Calculated properties

DFT (PBE) gives a substitutional Co impurity at the Pt site in MnP-type PtSi (1-in-16 replacement) a substitution energy of 0.11 eV.

DFT (PBE) gives neutral B in an interstitial position in WN [P3m1] ((0001) biaxial strain ε = +1%, 36-atom cell, W-rich limit) (remark: doubtful: it includes the strain energy of another functional's geometry) a defect formation energy of 3.73 eV.

TPSS predicts that WMoS<sub>4</sub> [P-6m2] has a theoretical widest DOS gap near the Fermi level E<sub>F</sub> of 0.809 eV and a theoretical electronic gap between occupied and empty levels of 0.809 eV. In experiments on WMoS4 (alloy, P63/mmc), the band gap is 1.4 eV (photoluminescence at ambient conditions).

PET-MAD-S 1.6 (machine-learned potential) gives the (100) surface of Y2AlSnGe2 [C2/m] (15.6 Å film) a γ<sub>surf</sub> of 1.28 J m⁻².

RPBE predicts that a (0 0 1)-oriented surface of Co<sub>2</sub>C [Pnnm] (4.2 Å slab) has a workfunction of 4.33 eV.

HSE06@PBE predicts that a freestanding sheet of BiSb<sub>3</sub>Se<sub>3</sub>Te<sub>3</sub> [Cm] (2-layer slab) (remark: doubtful) has an electron affinity of 4.16 eV.

DFT (PBEsol) predicts that a neutral Ru interstitial in RuAl2 [P4/mmm] (24-atom cell, Ru-rich) has a defect formation energy of -0.75 eV.

HSE06 hybrid DFT gives a substitutional Se impurity at the Te site in a sheet of WTe<sub>2</sub> (1-in-24 replacement) an electron affinity of 3.28 eV.

DFT (PBE) gives NbWCr2N2 [P4/nmm] an average DOS within approximately ±0.4 eV of the Fermi level of 0.445 states/eV per atom, a G<sub>VRH</sub> of 134.4 GPa, an E<sub>VRH</sub> of 350.9 GPa, an elastic modulus C<sub>11</sub> of 549.3 GPa, an elastic modulus C<sub>12</sub> of 265.4 GPa and an elastic modulus C<sub>13</sub> of 146.5 GPa.

r2SCAN+D3(BJ) predicts that a (11-20)-oriented surface of GaAlSbAs [R3m] (4.2 Å slab) has an ionization potential (IP) of 5.43 eV.

HSE06 hybrid DFT predicts that a slab model of the (001) surface of SrH<sub>2</sub> (~14 Å thick) has an ionization potential (IP) of 4.81 eV.

DFT (PBE) gives a (10-10)-oriented surface of AlN (10.8 Å slab) an electron affinity of 2.84 eV. As measured, AlN (P63mc) has an electron affinity of 1.9 eV.